First-principles data

Q: What does DFT (LDA) give for CaCuO₂ in P4/mmm, No. 123 ((001)-plane biaxial strain: +2.4%)?
A: The atomic volume is 11.5 Å^3/atom.

Task: estimate the MS2 result for ordered AlAs₀.₅Sb₀.₅ in P3m1, No. 156.
Answer: calculated minimum direct energy gap 0.870 eV

Q: What does RPBE give for strontium hafnate in P6₃/mmc, No. 194 (at the lattice parameters of SrTiO₃)?
A: The orientationally averaged effective hole mass (harmonic average) is 1.528 mₑ.

Task: estimate the DFT (LDA) result for aluminum nitride in P6₃/mmc, No. 194 (remark: doubtful: it includes the strain energy of another functional's geometry).
Answer: total energy per atom referenced to the wurtzite (B4) structure 265.3 meV atom⁻¹

Task: estimate the GW (G0W0@PBE) result for rhombohedral lanthanum aluminate.
Answer: calculated band gap 5.83 eV
When it is measured, the band gap is 5.6 eV (single crystal, optical measurement).

Q: What does DFT (LDA) give for Sb₂SeTe₂ in R3m, No. 160?
A: The calculated band gap is 0.19 eV.
Experiment gives Sb2SeTe2 (alloy, R-3m) a band gap of 0.42 eV (98 K, FTIR).

Task: estimate the DFT-r2SCAN result for ordered NiGe₀.₁₂₅Si₀.₈₇₅ in Pm, No. 6.
Answer: enthalpy of formation -0.44 eV per atom

Q: What does DFT-PBEsol give for orthorhombic indium monosulfide in Pnnm, No. 58 (at p = 1 GPa)?
A: The longest center-to-vertex distance in the In coordination polyhedron is 2.757 angstrom and the relative volume variation is -3.408 %.

Task: estimate the DFT-PBE result for ordered Sn₀.₁Ge₀.₇Si₀.₂ in R3m, No. 160 (+2.25% (0001) biaxial strain, out-of-plane dimension fixed).
Answer: calculated band gap 0.00 eV

Q: What does GW (G0W0@PBE) give for Ga3AlP4 in P-4m2?
A: The calculated band gap is 2.11 eV.

Q: What does DFT-PBEsol give for C₅Si₃Ti₂ in P3m1, No. 156 (+0.5% [0001] uniaxial strain) (remark: doubtful)?
A: The average high-frequency dielectric constant is 11.82 and the orientationally averaged refractive index in the long-wavelength limit is 3.438.

Q: What does DFT-HSE06 give for ScBa2TaO6 in P4/mmm (P4/mmm order with 33% unlike pairs)?
A: The calculated band gap is 2.38 eV.
Experiment gives ScBa2TaO6 (Fm-3m) a band gap of 4.66 eV (powder, diffuse reflectance).

Task: estimate the SevenNet-l3i5 (machine-learned potential) result for O₁₂ReW₃ in Pmm2, No. 25.
Answer: frequency of the lowest Γ-point optical mode (negative values denote imaginary frequencies) -66.26 1/cm

Task: estimate the DFT-PBEsol result for cubic GaMn₃ in Fm-3m, No. 225 ((001)-plane biaxial strain: +1%) (remark: not the ground state).
Answer: magnetic moment per atom 0.84 μ_B/atom
In the lab, GaMn3 (cubic D0_3, Fm-3m) shows a saturation moment per atom of 0.133 μB (film, 300 K, on V-buffered MgO, possible atomic disorder).

Task: estimate the PBE+D3(BJ) result for GaAlSe3 in C2/m (+2% biaxial strain in the (001) plane).
Answer: calculated band gap 0.00 eV

Q: What does DFT (LDA) give for Bi3InSeTe5 in Cm (remark: doubtful: the gap is so narrow that the bands may be crossed or inverted)?
A: The calculated minimum direct energy gap is 0.605 eV.

Q: What does RPBE+D3 give for Ag₃AuIn₄ in P3m1, No. 156 (+2.4% [0001] uniaxial strain)?
A: The density of electronic states g(E) within roughly 0.2 eV on either side of the Fermi level is 0.305 states/eV per atom.

Task: estimate the GFN1-xTB (tight binding) result for Si5Ge2Sn3 in Cm (+2% biaxial strain in the (001) plane).
Answer: strain-induced change in total energy 6.142 meV atom⁻¹ and mean in-plane stress (negative in compression) 1.938 GPa

Q: What does PBE+D3(BJ) give for magnesium metagermanate in P4mm, No. 99 (at p = 0.5 GPa)?
A: The electron effective mass is 0.24 mₑ.

Task: estimate the DFT-PBEsol result for AgHf₂ in Cmcm, No. 63 (remark: doubtful: it includes the strain energy of another functional's geometry).
Answer: configurational energy (I4/mmm ordering taken as zero) 185.5 meV atom⁻¹

Q: What does PET-OMat-S (machine-learned potential) give for Ba₂HfMnO₆ in P4/mmm, No. 123 (remark: not the ground state; without LO-TO splitting)?
A: The ω_max(Γ) is 632 1/cm.

Q: What does DFT-PBEsol give for GeO₄Ti in Cmmm, No. 65 (remark: without LO-TO splitting)?
A: The ω_max(Γ) is 799 1/cm.

Q: What does MACE-MPA-0 (machine-learned potential) give for Al₂LaO₆Yb in P-3m1, No. 164?
A: The enthalpy of formation is -3.01 eV per atom.

Task: estimate the MS2 result for GePbSn₂ in P3m1, No. 156.
Answer: density of electronic states g(E) within roughly 0.2 eV on either side of the Fermi level 0.213 states/eV per atom and average vF 4.109 10⁵ m/s